Q: What does PBEsol give for Hf3Pt in Pm-3n, #223?
A: The density of electronic states g(E) within roughly 0.2 eV on either side of the Fermi level is 1.103 states/eV per atom.

Task: estimate the PBEsol result for Ga2S2Te in I41md (+0.5% uniaxial strain along [100]).
Answer: strain energy 0.063 meV/atom and uniaxial stress (tension positive) 0.265 GPa

Q: What does PET-OMat-S (machine-learned potential) give for Bi2SnZn in P4/mmm, #123 (remark: without LO-TO splitting)?
A: The highest-frequency Γ mode without LO–TO splitting is 78 cm⁻¹.

Task: estimate the BEEF-vdW result for Mn6WFe in Amm2 (remark: doubtful).
Answer: calculated energy gap 0.00 eV

Q: What does WC give for SrCa2Te3 in P-3m1?
A: The onset of the high-absorption region (α ≥ 10/μm) is 2.594 eV, the power reflection coefficient at 589 nm is 26.22 %, the real refractive index (589 nm) is 3.099, the k (589 nm) is 0.000, the real refractive index (193 nm) is 1.345 and the k (193 nm) is 2.393.

When LaFeO3 (Pnma) is measured, the formation enthalpy is -1374 kJ/mol (298 K).
Task: estimate the r²SCAN+rVV10 result for lanthanum ferrite in P4mm, #99.
Answer: ΔHf -2.84 eV/atom

Task: estimate the r²SCAN result for aluminum tantalate in Cmc21, #36.
Answer: ΔHf -2.99 eV/atom

Task: estimate the PBEsol result for Ag3AsSe4 in P-43m, #215.
Answer: longitudinal acoustic velocity (polycrystalline average) 3.505 km/s, transverse wave speed cT in a polycrystalline solid 1.338 km/s and Debye temperature (elastic) 153.9 K

Measurements on Nb (Im-3m) find a volume of 18.07 Å³/atom (diffraction).
Q: What does SCAN give for Nb in Im-3m?
A: The volume is 17.8 Å³ per atom.

Q: What does r²SCAN give for Ag2HgSSiTe3 in Cm, #8?
A: The volume is 29.4 Å³ per atom.

Q: What does PET-OMAD-S (machine-learned potential) give for Cu4Al2InBS8 in C2 (+0.5% biaxial strain in the (001) plane)?
A: The strain energy is 0.399 meV/atom and the average in-plane stress (tensile positive) is 0.737 GPa.

Q: What does PBEsol+SOC give for Mn2PtPdNi2 in P4/mmm (at 2 GPa)?
A: The magnetic moment per atom is 1.49 μ_B/atom.

Task: estimate the PBEsol result for InKO2 in R-3m, #166.
Answer: ΔHf -1.38 eV/atom

Task: estimate the SG4 result for Ti2Ta3Nb3 in Immm.
Answer: ΔHf 0.03 eV/atom

Q: What does MACE-MPA-0 (machine-learned potential) give for CaO6SrTi2 in P4/mmm, #123?
A: The volume is 12.0 Å³ per atom.

Q: What does HSE06 give for Cd2SnCuSe4 in Imm2?
A: The density of electronic states g(E) within roughly 0.2 eV on either side of the Fermi level is 0.192 states/eV per atom.

Q: What does RPA@PBEsol give for FeAlSn in I4mm (remark: doubtful: it includes the strain energy of another functional's geometry)?
A: The ΔHf is 0.03 eV/atom.

Task: estimate the PBEsol result for Cu2MgO6Zn3 in P31m, #157.
Answer: density of electronic states g(E) within roughly 0.4 eV on either side of the Fermi level 0.532 states/eV per atom, spin polarization around the Fermi energy -46.55 %, GH 27.54 GPa, polycrystalline Young's modulus (Hill) 77.55 GPa, C11 177.8 GPa and C12 121.1 GPa

Q: What does rVV10 give for F4GeMn in R-3m, #166 (remark: without LO-TO splitting)?
A: The highest-frequency Γ mode without LO–TO splitting is 332 cm⁻¹.

Task: estimate the r²SCAN result for Ag4LuO8Y in I-4, #82.
Answer: calculated density 7.879 g/cc, mean nearest-neighbour (NN) spacing 2.105 Å, lattice parameter a 5.883 Å, lattice constant c 10.03 Å and average Ag-site bond length (4 nearest neighbors) 2.074 Å

Q: What does PET-MAD-S 1.6 (machine-learned potential) give for B5CSi4Ti10 in Pm, #6 (uniaxial strain ∥ [100]: +1%)?
A: The volume is 13.3 Å³ per atom.

Q: What does RPA@r²SCAN give for ScSi2 in Cmcm?
A: The ΔHf is -0.45 eV/atom.

Q: What does PBEsol give for CaSe3Ti in Pm-3m, #221?
A: The ΔHf is -1.15 eV/atom.

Q: What does LDA give for Ga2Al4Sb3As3 in P3m1?
A: The ΔHf is -0.25 eV/atom.